When hexagonal germanium diiodide (GeI2) in P6_3mc is calculated with rev-vdW-DF2, the volume is 37 Å³/atom. When GeI2 (P-6m2) is measured, the volume is 32.94 Å³/atom (diffraction).
We ran HSE12 on an atomically thin sheet of monoclinic ScGe2Sb3Te8 in Cm (1-layer-thick film) and found that its calculated smallest direct gap is 0.354 eV.
We ran HSE06 on a neutral In_i center in rhombohedral In3Ga4AlN8 in R3m (48 atoms per supercell, pure elements as reference) (remark: doubtful: it includes the strain energy of another functional's geometry) and found that its formation energy is 5.6 eV.
When a neutral V_Sr center in tetragonal lithium strontium orthosilicate (Li2SrSiO4) in I-42m (supercell of 32 atoms) is calculated with HSE06, the calculated widest gap near the Fermi level is 6.002 eV, the calculated gap between filled and empty levels is 0.371 eV, the net spin moment of the cell is 2 μB and the largest spin moment on one atom is 0.343 μB.
We ran r2SCAN+D3(BJ)-ATM on a neutral Al vacancy (next to 8 Ru) in Ru4Al3B2 in P4/mmm (36-atom cell) and found that its density of states within about 0.4 eV of the Fermi level is 0.395 states/eV per atom.
When orthorhombic Fe2CoNiGe8 in Immm is calculated with optB88-vdW, the density of states within about 0.4 eV of the Fermi level is 0.382 states/eV per atom, the spin polarisation near the Fermi level is 24.56 % and the largest spin moment on one atom is 0.660 μB.
When the (11-20) surface plane of trigonal BaPtTeO6 in P312 (10.5-Å-thick slab) is calculated with PBEsol (remark: doubtful: the cells may differ in a second way, such as a distortion that only some of them made, so their differences needn't come from the stated change), the electron affinity is 5.0 eV.
When orthorhombic Sn5Ge3O8 in Pmm2 is calculated with r2SCAN+rVV10, the formation energy is -1.3 eV/atom.
We ran SOGGA on an Al_Ge center (site 3 of 3) in orthorhombic Sr2PtCu3Ge4 in C222 (substituted fraction x = 1/12) (remark: doubtful: it includes the strain energy of another functional's geometry) and found that its substitution energy is 0.3 eV.
When a thin film exposing the (110) face of MgPd2Cu (slab thickness of about 11 Å) is calculated with PBEsol, the density of states within about 0.2 eV of the Fermi level is 0.267 states/eV per atom.
We ran LDA on the (10-10) surface plane of hexagonal HfCoAl in P-62m (5.9-Å-thick slab) and found that its work function is 3.4 eV.
When the (100) surface plane of tetragonal SrCo2Ga2 in P4/nmm (4.2-Å-thick slab) is calculated with PBEsol+SOC, the density of states within about 0.2 eV of the Fermi level is 0.803 states/eV per atom, the largest spin moment on one atom is 1.287 μB and the largest orbital moment on one atom, in size is 0.115 μB.
We ran r²SCAN on rhombohedral CrWN2 in R3m (remark: not the ground state) and found that its lattice constant a is 2.896 Å, its lattice constant c is 15.88 Å, its density is 11.39 g/cm³, its mean distance to the nearest neighbour is 2.121 Å and its shortest distance between two atoms is 2.108 Å.
When the (10-11) surface plane of rhombohedral Ag2CuAl2 in R-3m (9.9-Å-thick slab) is calculated with PBEsol (remark: doubtful: the reference from which the result counts may be unsound), the surface energy is 1.1 J/m2.
We ran r2SCAN+rVV10 on a Pt_Al center in aluminum nitride (AlN) (substituted fraction x = 1/36) (remark: doubtful: it includes the strain energy of another functional's geometry) and found that its substitution energy is 7.9 eV.
When a neutral V_Cl center (2-fold site) in monoclinic rubidium tetrachloroaurate (RbAuCl4) in C2/c (supercell of 36 atoms) is calculated with HSE06, the calculated widest gap near the Fermi level is 1.938 eV, the calculated gap between filled and empty levels is 1.938 eV, the net spin moment of the cell is 1 μB and the largest spin moment on one atom is 0.377 μB. In the lab, undoped RbAuCl4 (layered ABX4 type, monoclinic, C2/c) shows an optical gap of 2.37 eV (powder absorption spectroscopy).
When ZrV6MnFe in Cm is calculated with r²SCAN, the mean distance from Mn to its 8 nearest neighbours is 2.542 Å and the mean distance from Fe to its 8 nearest neighbours is 2.552 Å.
We ran LDA on a thin film exposing the (100) face of TaGeSb (~7 Å thick, indexed on the ordered crystal's axes) and found that its density of states within about 0.2 eV of the Fermi level is 0.794 states/eV per atom.
We ran MACE-MPA-0 (machine-learned potential) on monoclinic Rb6Li2Ag4Bi3Sb in Cm (remark: doubtful: it relaxed to a cell whose proportions differ from the given one's by over 8%) and found that its volume is 37 Å³/atom.
We ran HSE06 on the (100) surface of Sc3Se in I-4 (11.0 Å film) (remark: doubtful: it includes the strain energy of another functional's geometry) and found that its surface energy is 1.1 J/m2.
We ran N12 on an Ir_Cu center in Cu3Au-type PdCu3 (substituted fraction x = 1/24) (remark: doubtful: it includes the strain energy of another functional's geometry) and found that its substitution energy is 1.0 eV.
We ran PBEsol on tetragonal Zr4NiGa in I422 and found that its calculated band gap is 0.0 eV.
We ran PBEsol on the (100) surface plane of tetragonal Fe4Pt4Ni in I4/mmm (16.1-Å-thick slab) and found that its density of states within about 0.2 eV of the Fermi level is 1.070 states/eV per atom, its spin polarisation near the Fermi level is -52.23 % and its largest spin moment on one atom is 2.965 μB.
When a P_C center in tetragonal PtZnC4N4 in P4_2/mcm (substituted fraction x = 1/16) is calculated with r²SCAN, the net spin moment of the cell is 1.001 μB and the largest spin moment on one atom is 0.206 μB.
We ran LDA on a Pd_Cu center (site 4 of 6) in tetragonal Cu15In4 in P4/mmm (6.67% Pd doping) and found that its density of states within about 0.4 eV of the Fermi level is 0.292 states/eV per atom.
We ran HSE06 on a Sb_Ca center in monoclinic K2CaHfSe4 in P2/m (substituted fraction x = 1/4) (remark: doubtful: it includes the strain energy of another functional's geometry) and found that its substitution energy is 4.7 eV.
We ran PBEsol on the (11-20) surface plane of hexagonal KYO2 in P6_3/mmc (8.6-Å-thick slab) and found that its electron affinity is 1.0 eV.
We ran HSE06 on hexagonal Ca3WN3 in P6_3/m and found that its density of states within about 0.4 eV of the Fermi level is 0.312 states/eV per atom.
When the (11-20) surface plane of trigonal Fe5Si in P-3m1 (5.9-Å-thick slab) is calculated with PBEsol, the mean distance to the nearest neighbour is 2.382 Å, the distance between the film's outermost nuclei is 3.988 Å and the shortest distance between two atoms is 2.371 Å.
We ran r²SCAN on the (100) surface plane of tetragonal EuPdGe3 in I4mm (8.9-Å-thick slab) and found that its calculated band gap is 0.0 eV.
We ran HSE06 on an Al_Ga center in MAX-phase niobium gallium carbide (substituted fraction x = 1/8) and found that its density of states within about 0.4 eV of the Fermi level is 0.310 states/eV per atom.
When the (100) surface plane of orthorhombic Y4ZnGa3 in Imm2 (7.9-Å-thick slab) is calculated with BEEF-vdW (remark: doubtful: it includes the strain energy of another functional's geometry), the surface energy is 1.2 J/m2.